At the r²SCAN level, monoclinic NaCa$_{2}$Ta$_{3}$O$_{10}$ (space group P2$_{1}$, no. 4) shows a mean atomic volume of 13.6 Å³/atom.
At the the study of doping limits (r2SCAN, against HSE06's band edges) level, monoclinic KSbO$_{2}$ (space group C2/c, no. 15) shows a p-type pinning level E$_{pin}$ − E$_{VBM}$ of 0.33 eV, an upper limit of the Fermi level under n-type doping, measured down from the CBM of 0.10 eV and a doping limit (lesser of n-type and p-type) of 0.10 eV.
At the r2SCANh level, triclinic Ca$_{23}$ZrW$_{7}$PoO$_{48}$ (space group P$\bar{1}$, no. 2) shows a mean atomic volume of 12.9 Å³/atom.
According to HSEsol, calcite-type AlBO$_{3}$ has a formation energy per atom of -2.93 eV/atom.
According to r²SCAN, orthorhombic MnCoGe (space group Pnma, no. 62) has a bulk modulus of 152 GPa.
At the HSE level, HgCd3Se4 (space group P-43m) shows a theoretical bandgap of 1.06 eV.
According to r2SCAN+rVV10, monoclinic In$_{2}$Se$_{3}$ (space group Cc, no. 9) has a mean atomic volume of 29.1 Å³/atom. As measured, In2Se3 (R-3m) has a volume of 27.85 Å³/atom (diffraction).
At the r²SCAN level, a (011)-oriented surface of monoclinic BeZnGa$_{2}$As$_{2}$Te$_{2}$ (space group P2, no. 3) shows a specific surface energy of 0.49 J m-2.
At the LDA against the same mixture relaxed again level, tetragonal BaCoGeO (space group P4/nmm, no. 129) (compare: mixture) shows an E(compound) − E(competing-phase mixture) in DFT-LDA of 59 meV per atom.
According to r²SCAN, the (010) surface of TaVBC (space group Cmcm) (remark: on (010), with the saddle 0.16 eV below the gas) has a H$_{2}$O dissociation barrier starting from the gas-phase molecule at the r2SCAN level of 0.00 eV.
According to r2SCAN+rVV10, monoclinic GeSiS$_{3}$ (space group P2$_{1}$/c, no. 14) has a mean atomic volume of 23.2 Å³/atom.
At the r²SCAN level, the (041) surface of Ba2Pd3 (space group Cmce) shows a specific surface energy of 0.75 J m-2.
At the r²SCAN level, orthorhombic Pd$_{6}$AuAl (space group Cmcm, no. 63) shows a shear modulus μ of 50 GPa and a modulus of elasticity in tension of 138 GPa.
At the DD-r2SCANH with spin-orbit coupling level, Cu2GaAlO4 (space group R-3m) shows a theoretical bandgap of 3.32 eV. In the lab, CuAl0.5Ga0.5O2 (alloy, R-3m) shows a band gap of 2.84 eV (optical absorption).
At the r²SCAN level, monoclinic InSn$_{2}$(PO$_{4}$)$_{2}$F$_{5}$ (space group P2$_{1}$/c, no. 14) shows a net spin moment of 0.00 μ_B/atom.
At the r²SCAN level, orthorhombic CaGd$_{3}$Tb$_{4}$N$_{8}$ (space group Cmmm, no. 65) shows a mean atomic volume of 15.1 Å³/atom.